- CuScSiO4 [I2_12_12_1, orthorhombic], pressure: 3 GPa: HSE06 calculated minimum direct band gap 3.206 eV
- PtNi3Sn4 [R3m, rhombohedral]: PBE density of states N(E) averaged over approximately E_F ± 0.2 eV 0.391 states/eV per atom
- LiAuTaCl6 [R3, rhombohedral], pressure: 1.5 GPa: r2SCAN calculated electronic band gap 0.0 eV
- ordered PbSe0.5Te0.5 [P4mm, tetragonal], +0.5% strain applied along the [001] axis: HSE06@PBE calculated electronic band gap 0.7 eV; vs measured: unstrained PbSe0.5Te0.5 (alloy, Fm-3m): band gap = 0.3 eV (300 K, optical gap)